Formula & Symmetry & Case & observed & Theory & Volume [Å³/atom] \\
\hline
fluorite-type SrCl2 & - & - & volume 28.23 Å³/atom (diffraction) & PBE+D3(BJ) & 28.5 \\
InAlN2 & R3m & - & - & GGA-PBE & 13.3 \\
Y3GaN4 & P-4m2 & - & - & PET-OMAD-S (machine-learned potential) & 16.0 \\
rhombohedral Al4C3 & - & - & volume 11.42 Å³/atom (diffraction) & r²SCAN & 11.4 \\
B2NP & P-4m2 & - & - & r²SCAN & 8.7 \\
NiAgCu2 & P4/mmm & - & - & MACE-MPA-0 (machine-learned potential) & 13.2 \\
KTaSe3 & Pm-3m & - & - & r²SCAN+rVV10 & 26.0 \\
CuBr & P63mc & - & volume 23.77 Å³/atom (diffraction) & GFN1-xTB (tight binding) & 24.5 \\
rock-salt NbC & Fm-3m & under biaxial strain of -0.8% in the (111) plane & unstrained NbC (Fm-3m): volume 11.16 Å³/atom (diffraction) & r²SCAN & 11.1 \\
NaLi3Br4 & Pm-3m & - & - & PBE+D3(BJ) & 21.5 \\
Pt & - & - & volume 15.09 Å³/atom (diffraction) & AM05+SOC & 15.0 \\
Li2RhGa & F-43m & - & volume 13.72 Å³/atom (diffraction) & PET-OMAD-S (machine-learned potential) & 12.9 \\